W3Ti2Si4 (C2/m); MACE-MPA-0 (machine-learned potential) (remark: without LO-TO splitting); highest phonon wavenumber at q = 0 (without LO–TO splitting) 382 1/cm
CdBe4S5 (R3m); DFT (PBEsol) (remark: without LO-TO splitting); highest phonon wavenumber at q = 0 (without LO–TO splitting) 648 1/cm
Mn1 Mo1 Si2 (#4), using the MnMoGe2 cell parameters; DFT (PBE); avg. NN distance rNN 2.473 Å; average Si-site bond length (13 nearest neighbors) 2.825 Å
ZrTi2CoSi4 (Pm); DFT (PBEsol); volume 14.9 Å3/atom
Ni2 Pt1 (#139), uniaxial strain ∥ [110]: +1.6%, transverse dimensions constant; DFT (PBE); avg. NN distance rNN 2.530 Å; min. Ni–1NN distance 2.475 Å; d_max from Ni to its first coordination shell 2.704 Å
Hf1 O6 Sn1 Sr2 (#123); rSCAN; calculated lowest direct bandgap 3.811 eV
Ge1 O4 Sn2 Zn1 (#8), biaxially strained by -2.4% in the (100) plane; DFT (PBE); d_max from Zn to its first coordination shell 2.054 Å; εzz (z normal to the (100) plane) 0.492 %
PbTiO3 (Amm2); PET-OMat-S (machine-learned potential); volume 13.0 Å3/atom [lab value: PbTiO3 (P4mm): volume = 12.62 Å³/atom (298 K, diffraction)]